DFT results

Task: estimate the MACE-MPA-0 (machine-learned potential) result for a neutral As-on-Sb antisite in Al3AsSb2 in Cm (30-atom cell, from the pure elements).
Answer: formation energy -0.56 eV

Task: estimate the GGA-PBE result for TiVO4 in Pc.
Answer: lattice constant a 5.493 Å, lattice constant b 4.607 Å, lattice constant c 5.454 Å, density 4.322 g/cm³, mean distance to the nearest neighbour 1.845 Å and β of the conventional cell 115.0 °

Q: What does LAK give for a germanium dopant on a silicon site in ε-FeSi-type nickel monosilicide (x_Ge = 25%)?
A: The density of states within about 0.4 eV of the Fermi level is 0.362 states/eV per atom.

Q: What does r²SCAN give for a lead dopant on an indium site in tetragonal InGaTe2 in P4/mmm, No. 123 (x_Pb = 12.5%)?
A: The lattice constant a is 4.316 Å, the lattice constant c is 6.066 Å, the mean distance from the doped site to its 6 nearest neighbours is 3.115 Å and the change in volume per atom is 1.001 %.

Task: estimate the GGA-PBE result for Zr2PtNi in P21/m.
Answer: density of states within about 0.2 eV of the Fermi level 0.631 states/eV per atom

Task: estimate the WC result for cubic Cs2KGaCl6 in F-43m, No. 216 (remark: doubtful: the cell and its end members may not have kept one structure).
Answer: energy of mixing from Cs3GaCl6 and K3GaCl6 in the Fm-3m structure 36.16 meV/atom

Task: estimate the MACE-MPA-0+D3(BJ) (machine-learned potential) result for monoclinic Al2InGa3As6 in Cm, No. 8.
Answer: volume 23.7 Å³ per atom

Q: What does PET-MAD-S 1.6 (machine-learned potential) give for cubic AlGa3P4 in P-43m, No. 215?
A: The highest zone-centre vibration of the computed cell is 422.4 cm⁻¹ and the energy of mixing from AlP and GaP in the F-43m structure is 1.399 meV/atom.

Q: What does GGA-PBE give for the (010) surface of Y2Sc3N5 in Immm (9.4 Å film)?
A: The electron affinity is 3.11 eV.

Q: What does LAK give for hexagonal Mg3La3Tl2Ga in P-6, No. 174 (remark: doubtful: it includes the strain energy of another functional's geometry)?
A: The energy of mixing from MgLaTl and MgLaGa in the P-62m structure is -0.244 meV/atom.

Task: estimate the PET-OMat-S (machine-learned potential) result for orthorhombic PdNi3 in Pmmn, No. 59.
Answer: shear modulus (Hill average) 58.54 GPa, Young's modulus (Hill average) 158.9 GPa, Poisson's ratio (Hill average) 0.357, longitudinal speed of sound in a polycrystal 5.203 km/s, transverse speed of sound in a polycrystal 2.450 km/s and elastic Debye temperature 358.3 K

Q: What does GGA-PBE give for a neutral vacant lead site (next to 3 Se and 3 Te) in trigonal Pb3SeTe2 in P-3m1, No. 164 (relative to the pure elements, supercell of 24 atoms)?
A: The formation energy is 2.02 eV.

Q: What does GGA-PBE give for the orthorhombic ScNbSi2(010) surface in Pmc2_1, No. 26 (10.4-Å-thick slab)?
A: The mean distance to the nearest neighbour is 2.532 Å, the distance between the film's outermost nuclei is 9.410 Å and the shortest distance between two atoms is 2.389 Å.

Q: What does GGA-PBE give for the (11-20) surface of B3BiAsSb in P3m1 (5.5 Å film)?
A: The calculated band gap is 0.00 eV.

Task: estimate the optB88-vdW result for the (110) surface of LaIrP in I41md (5.8 Å film) (remark: doubtful: it includes the strain energy of another functional's geometry).
Answer: surface energy 1.27 J/m²

Task: estimate the DFT-LDA result for P substituting for Se (site 2 of 3) in Tl2Ga2SSe3 in P3m1 (16.7% P) (remark: doubtful).
Answer: net spin moment of the cell 0.221 μB and largest spin moment on one atom 0.051 μB

Q: What does r²SCAN give for Te substituting for P in GaAl2PAs2 in Cm (1 in 6)?
A: The calculated widest gap near the Fermi level is 1.748 eV and the calculated gap between filled and empty levels is 0.000 eV.

Task: estimate the SCAN result for cristobalite-like boron phosphate.
Answer: calculated widest gap near the Fermi level 7.747 eV and calculated gap between filled and empty levels 7.747 eV

Task: estimate the GGA-PBE result for zinc-blende SiGe.
Answer: formation energy 0.03 eV per atom

Q: What does GGA-PBE give for ReCoP in Pnma?
A: The elastic Debye temperature is 418.8 K.

When TaVO5 (Pnma) is measured, the volume is 16.19 Å³/atom (diffraction).
Q: What does r²SCAN give for monoclinic TaVO5 in P2_1/m, No. 11?
A: The volume is 12.9 Å³ per atom.

Q: What does GFN1-xTB (tight binding) give for monoclinic AgCu5I6 in Pm, No. 6?
A: The calculated widest gap near the Fermi level is 2.627 eV and the calculated gap between filled and empty levels is 2.627 eV.

Task: estimate the SevenNet-0 (machine-learned potential) result for orthorhombic NbMo2 in Fmmm, No. 69.
Answer: shear modulus (Hill average) 31.16 GPa, Young's modulus (Hill average) 89.18 GPa, Poisson's ratio (Hill average) 0.431, longitudinal speed of sound in a polycrystal 5.223 km/s, transverse speed of sound in a polycrystal 1.817 km/s and elastic Debye temperature 240.6 K

Task: estimate the GGA-PBEsol result for the orthorhombic MoMn(010) surface in Cmmm, No. 65 (6.4-Å-thick slab) (remark: doubtful).
Answer: surface energy 2.92 J/m²

Q: What does GGA-PBEsol give for the hexagonal TiMoN2(11-20) surface in P-6m2, No. 187 (5.7-Å-thick slab)?
A: The density of states within about 0.2 eV of the Fermi level is 0.874 states/eV per atom.

Q: What does GGA-PBE give for the trigonal Ga3PAsSb(11-20) surface in P3m1, No. 156 (6.2-Å-thick slab)?
A: The surface energy is 0.51 J/m².

Q: What does GFN1-xTB (tight binding) give for a neutral vacant silicon site (next to 1 C) in orthorhombic Si4CGe3 in Amm2, No. 38 (supercell of 32 atoms)?
A: The density of states within about 0.4 eV of the Fermi level is 0.258 states/eV per atom.

Q: What does r²SCAN give for the (11-20) surface of CdHgTe2 in P3m1 (4.6 Å film)?
A: The calculated band gap is 2.22 eV.

Task: estimate the GGA-PBEsol result for the (11-20) surface of TlYS2 in R-3m (4.0 Å film).
Answer: ionization potential 5.41 eV

Task: estimate the GGA-PBE result for the monoclinic Co3NiCu2(100) surface in C2/m, No. 12 (8.3-Å-thick slab).
Answer: mean distance to the nearest neighbour 2.452 Å, distance between the film's outermost nuclei 6.379 Å and shortest distance between two atoms 2.426 Å

Q: What does GGA-PBEsol give for the hexagonal CoAg(11-20) surface in P-6m2, No. 187 (9.3-Å-thick slab)?
A: The density of states within about 0.2 eV of the Fermi level is 1.193 states/eV per atom, the spin polarisation near the Fermi level is -70.51 % and the largest spin moment on one atom is 1.857 μB.

Task: estimate the GGA-PBE result for Sc2Ge2Te5 in P-3m1.
Answer: calculated widest gap near the Fermi level 0.633 eV and calculated gap between filled and empty levels 0.633 eV